DFT results

NaLa$_{2}$TaS$_{2}$O$_{4}$ (P1) by r2SCAN meta-GGA => ⟨ε$_{∞}$⟩ 4.791, directionally averaged long-wavelength refractive index 2.189
delafossite CuGaO2 (R-3m), at 2.5 GPa by r2SCAN meta-GGA => calculated minimum direct band gap 2.271 eV; vs experiment: CuGaO2 (Pna21) at ambient pressure: band gap = 1.47 eV (powder, diffuse reflectance absorption edge)
Nb$_{3}$Ru$_{2}$Mo (Amm2) by r²SCAN+D3(BJ) => cell volume per atom 16 Å^3/atom
Nb$_{2}$WB$_{6}$ (R-3m) by RPA@r²SCAN (remark: doubtful: the cell and its end members may not have kept one structure) => mixing energy relative to NbB$_{2}$ and WB$_{2}$ in the P6/mmm structure -1.854 meV atom⁻¹